Computed values

When ErGa3 (Pm-3m) is measured, the formation enthalpy is -206.4 kJ/mol (high-temperature direct synthesis calorimetry). When ErGa3 (Pm-3m) is calculated with PBE, the E_f is -0.5 eV/atom.

We ran r²SCAN+D4 on Zn2SeCl2 (I-4m2) and found that its E_exf per unit area is 10.9 meV Å⁻².

When Pb2InS2I (R3m) is calculated with r2SCAN, the magnetic moment per atom is 0.0 Bohr magnetons per atom.

When InSnSeCl (Cmcm) is calculated with vdW-DF3-opt2, the magnetic moment per atom is 0.0 Bohr magnetons per atom.

We ran HSE06 on HgPO2F2 (P-1) and found that its calculated direct band gap is 4.39 eV.

We ran phonons alone in PBEsol, at 300 K on LiOsPt2 (P-6m2) and found that its electronic mean free path ℓ at T = 300 K is 8.5 nm.

We ran r²SCAN, from the optical spectrum on Y3In (Pm-3m) and found that its Drude plasma frequency is 2.73 eV.

When KLu2Zn3Ge3 (P-6m2) is calculated with r2SCAN, the magnetic moment per atom is 0.0 Bohr magnetons per atom.

When LiPO3 (monoclinic, P2/c) is measured, the formation enthalpy is -1254.8 kJ/mol (298 K). When lithium metaphosphate (R-3) is calculated with r²SCAN+rVV10, the E_f is -2.4 eV/atom.

In the lab, DyS2 (tetragonal) shows a density of 6.48 g/cm³. We ran r2SCAN on dysprosium disulfide (P4/nmm) and found that its ρ is 6.40 g/cm^3, its E_hull (compound itself excluded from the hull) is 80 meV atom⁻¹ and its DOS at the Fermi level is 0.13 per eV per atom.

We ran r2SCAN on MgZnSi2O6 (Pbcn) and found that its E_f is -2.8 eV/atom.

When TlCuHfS3 (Cmcm) is calculated with r²SCAN+rVV10, the ρ is 7.18 g/cm^3, the E_hull (compound itself excluded from the hull) is -74 meV atom⁻¹ and the cohesive energy is 4.90 eV/atom.

When thallous fluoride (P4/nmm) is calculated with r2SCAN, the minimum vertical gap E_g,dir of the model's initial r²SCAN bands is 3.34 eV.

When Cs2K8U5O20 (C2/m) is calculated with r2SCAN, the high-frequency dielectric constant ε_∞ is 3.66.

When SrSc2S4 (Pnma) is calculated with r2SCAN, the ρ is 3.34 g/cm^3, the E_hull (compound itself excluded from the hull) is -39 meV atom⁻¹ and the cohesive energy is 5.41 eV/atom.

When ZrSe2Cl2 (C2/m) is calculated with r²SCAN+rVV10, the electron density-of-states effective mass is 1.39 m_e, the m*_e along the lightest axis is 0.21 m_e, the maximum directional electron effective mass is 2.17 m_e, the energy separation to the next conduction band at the CBM is 0.44 eV, the DOS effective mass m_d* for holes is 4.35 m_e and the m_h* along the lightest direction is 0.58 m_e.

When CsAgCl2 (P4/nmm) is calculated with PBEsol, quasi-harmonic to first order, the average linear thermal expansion coefficient at 300 K (PBEsol) is 42.9 10⁻⁶/K, the thermodynamic Gruneisen parameter γ_th from PBEsol at T = 300 K is 1.92 and the thermal pressure coefficient αK_T at 300 K (PBEsol) is 2.57 MPa/K.

We ran PBEsol, quasi-harmonic to first order on Ga5Si11As4 (P-4m2) and found that its average linear thermal expansion coefficient at 300 K (PBEsol) is 3.4 10⁻⁶/K, its mean linear CTE (300–1000 K, PBEsol) is 4.3 10⁻⁶/K, its thermodynamic Gruneisen parameter γ_th from PBEsol at T = 300 K is 0.48 and its thermal pressure coefficient αK_T at 300 K (PBEsol) is 0.81 MPa/K.

When Ca3GeTe4 (R3m) is calculated with r²SCAN+rVV10, the cell volume per atom is 31 Å³/atom.

When Na3PO4 (P-421c) is measured, the formation enthalpy is -460 kcal/mol (298 K). When α-tribasic sodium phosphate (P-421c) is calculated with r2SCAN, the E_f is -2.3 eV/atom.

We ran r2SCAN on AgCu2PSe3S (Pmn21) and found that its cell volume per atom is 21 Å³/atom.

We ran a learned potential (on structures that it relaxed and DFT didn't) on LiScO2 (I41/amd) (ion: Li, by: vacancy, directions: 1) and found that its Li vacancy migration barrier along the lowest-energy path (machine-learning potential) is 0.82 eV.

When NaLi2PS4 (Pna21) (temperature: 300) is calculated with Boltzmann equation in PET-MAD, on a structure that the potential relaxed and DFT didn't, the mean LTC at 300 K (phonon Boltzmann equation, machine-learned force field) is 0.94 W/mK, the κ_ph at 300 K along the most thermally conductive direction, from the BTE using a machine learning potential (MLP) is 1.13 W/mK, the lattice contribution to the thermal conductivity at 300 K, minimized over direction (Boltzmann equation, ML interatomic potential) is 0.79 W/mK, the MLIP-based Boltzmann-transport lattice thermal conductivity anisotropy (highest/lowest direction) at 300 K is 1.43, the mean lattice contribution to the thermal conductivity at 300 K with all elements monoisotopic (Boltzmann equation, machine-learnt potential) is 0.95 W/mK and the average phonon linewidth as a percentage of frequency at 300 K from a BTE calculation with a machine learning potential (MLP) is 4.2 %.

When AcRu2As2 (I4/mmm) is calculated with linear response in PBEsol, the electron-phonon coupling constant λ is 0.74.

We ran r2SCAN on Ga2GeS5 (Cm) and found that its E_f is -0.5 eV/atom.

When Cs2Au2Cd (Immm) is calculated with r2SCAN, the minimum directional plasma frequency is 1.83 eV, the largest principal plasma frequency is 4.71 eV, the root mean square Fermi velocity is 6.54 10⁵ m/s, the resistivity scaling figure of merit ρ_0 × λ is 23.1 10⁻¹⁶ Ω m², the minimum ρλ over the transport axes is 17.8 10⁻¹⁶ Ω m² and the ρλ along the worst axis is 57.5 10⁻¹⁶ Ω m².

When BaCdC8 (Pmmm) is calculated with r2SCAN, the E_f is 0.0 eV/atom.

When NaGaTeS (Cc) is calculated with r²SCAN+rVV10, the static relative permittivity is 10.

When SrLaPt2Sb2 (P63/mmc) is calculated with r2SCAN, the phonon-limited resistivity along the most conductive direction at 300 K is 25.71 μΩ cm, the electrical resistivity anisotropy ratio (max/min) is 30.13, the r2SCAN electron-phonon resistivity at 77 K in the Ziman approximation is 8.17 μΩ cm, the temperature coefficient of the phonon-limited resistivity at 300 K in r2SCAN is 0.343 % per K, the Drude relaxation time at 300 K (r2SCAN) is 10.6 fs and the plasma energy ħω_p (r2SCAN) is 3.49 eV.

We ran r2SCAN on Li2CdSiO4 (I-42m) and found that its E_f is -2.4 eV/atom.

We ran HSE06 on Ho9Ti6TaO28 (R-3m) (remark: 4f levels left out) and found that its calculated energy gap is 4.5 eV.

When Sn2SeI2 (R-3m) is calculated with r²SCAN+rVV10, the static relative permittivity is 94.